DFT results

1. ordered Zr0.75Ti0.25N (space group Cmmm), neutral Ti vacancy, 32-atom supercell, referenced to the pure elements: PET-OMat-S (machine-learned potential) defect formation energy 2.61 eV
2. H3GaNF3 (space group Aem2): r2SCAN lattice constant a 5.454 Å, lattice constant b 5.453 Å, lattice constant c 9.627 Å, density 3.335 g/cm³, mean distance to the nearest neighbour 1.460 Å, mean distance from Ga to its 6 nearest neighbours 1.929 Å [lab value: a = 5.446, b = 5.446, c = 9.866 Å (diffraction, on the paper's own axes)]
3. Sc4Ir2Si, (0001) film, about 15 Å thick (on the ordered crystal's own axes), with Hf for the outermost Sc: MS-B86bl work function 2.72 eV
4. TiCoSn (space group P63/mmc), (10-10) facet, 11.4 Å thick: PBEsol calculated band gap 0.00 eV